Computed values

Compound	Symmetry	System	Theory	Remark	Result	experimental value
orthorhombic ZrTa2C	Cmmm	(001) plane strained biaxially by +2%	PET-OMat-S (machine-learned potential)	-	elastic strain energy 16.18 meV atom⁻¹; mean in-plane stress (negative in compression) 7.641 GPa	-
trigonal Zn4SSeTe2	P3m1	-	DFT-LDA	doubtful: it includes the strain energy of another functional's geometry	formation energy per atom -0.5 eV per atom	-
tetragonal Na3SbSe4	I-42m	-	DFT (PBEsol)	-	formation energy per atom -0.6 eV per atom	-
tetragonal LaPd3Si	P4mm	-	r2SCAN meta-GGA	-	phonon resistivity ρ_ph perpendicular to c at T = 300 K 43.12 micro-ohm cm; 300 K lattice-scattering resistivity along c 27.88 micro-ohm cm; λ_e-ph 0.595; 300 K electron mean free path 5.250 nm	-
cubic Ba2SrSeO6	Fm-3m	-	PET-OMAD-S (machine-learned potential)	-	shear modulus (VRH average) 56.54 GPa; E_VRH 145.3 GPa; elastic stiffness constant C11 224.0 GPa; elastic stiffness constant C12 57.16 GPa; elastic stiffness constant C44 43.38 GPa; Poisson's ratio (Voigt–Reuss–Hill average) 0.285	-
rhombohedral BaSb2B2O7	R32	-	PET-OMAD-S (machine-learned potential)	without LO-TO splitting	top zone-centre optical mode 996 cm^-1	-
trigonal TePBr	P3m1	-	rev-vdW-DF2	-	bulk elastic modulus 32 GPa	-
trigonal In2GaTe2Se	P-3m1	(11-20) plane strained biaxially by +1.5%	SevenNet-0 (machine-learned potential)	-	elastic strain energy 2.297 meV atom⁻¹; mean in-plane stress (negative in compression) 0.777 GPa	-
ZnWS4	C2/c	-	rVV10	-	lowest Γ-point phonon frequency excluding acoustic modes (imaginary reported as negative) 21.44 cm^-1	-
trigonal Ga4Al4TeSe7	P3m1	-	rVV10	-	lowest Γ-point phonon frequency excluding acoustic modes (imaginary reported as negative) 13.09 cm^-1	-
alpha-NaFeO2-type SrHfN2	-	-	HSE06 hybrid DFT	doubtful: it includes the strain energy of another functional's geometry	formation energy per atom -1.4 eV per atom	-
rhombohedral TiAlH6	R-3	-	r2SCAN meta-GGA	doubtful: it relaxed to a cell whose proportions differ from the given one's by over 8%	atomic volume 8 A^3/atom	-
tetragonal TiTaNb	I4mm	-	DFT (PBEsol)	without LO-TO splitting	top zone-centre optical mode 202 cm^-1	-
Ti2GaN	R3m	-	MS2	-	density of electronic states g(E) within roughly 0.2 eV on either side of the Fermi level 0.442 states/eV per atom; mean carrier speed at the Fermi energy 3.598 10⁵ m/s	-
chalcopyrite ZnSnN2	-	(001) plane strained biaxially by -1%	HSE06 hybrid DFT	-	a 4.701 Å; c-axis length 9.667 Å; density ρ 6.594 g/cm³; mean NN distance 2.055 Å; shortest N–X distance (X in the first shell) 2.054 Å; d_max from N to its first coordination shell 2.056 Å	-
monoclinic Al2In	C2/m	-	PET-OMat-S (machine-learned potential)	-	lowest Γ-point phonon frequency excluding acoustic modes (imaginary reported as negative) 84.18 cm^-1	-
rhombohedral SnB2TiO6	R-3	-	rev-vdW-DF2	doubtful	conduction-band effective mass 1.95 mₑ	-
stishovite (SiO2)	P4_2/mnm	-	B3PW91	-	theoretical E_g^dir 7.881 eV	optical gap = 8.75 eV (single crystal, 290 K, optical absorption threshold)
tetragonal Rb2MgCl2Br2	I4/mmm	-	DFT (PBEsol)	without LO-TO splitting	top zone-centre optical mode 266 cm^-1	-
tetragonal Co2NiZnN	P4/mmm	-	HSE06 hybrid DFT	-	transverse elastic wave velocity in the polycrystal 3.034 km/s; Debye temperature Θ_D from the average sound velocity 456.4 K	-
orthorhombic BaO2	Cmcm	ε = -3.6% along [010], all other strain components zero	HSE06 hybrid DFT	-	theoretical E_g^dir 4.506 eV	-
SiSe2	Ibam	-	HSE06+D3	-	d_max from Se to its first coordination shell 2.275 Å	-
orthorhombic YScSn2	Amm2	-	SevenNet-0 (machine-learned potential)	-	bulk elastic modulus 64 GPa	-
hexagonal LaAgCuGa3	P-6m2	-	r2SCAN meta-GGA	-	ρ_0λ along c 15.74 10⁻¹⁶ Ω m²	-
Na2H2ClF3	Pm	-	DFT (PBEsol)	-	conduction-band effective mass 0.54 mₑ	-
orthorhombic Ga4AlP4Sb	Imm2	-	r2SCAN meta-GGA	-	theoretical bandgap 1.0 eV	-
trigonal Ga2Al4N5P	P3m1	-	PET-OMat-S (machine-learned potential)	-	atomic volume 12 A^3/atom	-
rhombohedral Y2ZrN2	R-3m	-	rVV10	-	elastic stiffness constant C33 216.7 GPa; elastic stiffness constant C44 7.95 GPa; Poisson's ratio (Voigt–Reuss–Hill average) 0.355	-
tetragonal Cs2TaOI4Br	I4mm	-	r²SCAN0	-	theoretical bandgap 3.0 eV	-
rhombohedral Y6CoO12	R-3	-	SevenNet-l3i5 (machine-learned potential)	-	atomic volume 14 A^3/atom	-
Hf6Nb2CrIn3	Cmmm	-	AM05	doubtful: it includes the strain energy of another functional's geometry	formation energy per atom -0.1 eV per atom	-
orthorhombic PtSnSe	Pca2_1	-	DFT (PBEsol)	doubtful: the gap is so narrow that the bands may be inverted	harmonic average of the effective mass of holes over crystal directions 0.353 mₑ	-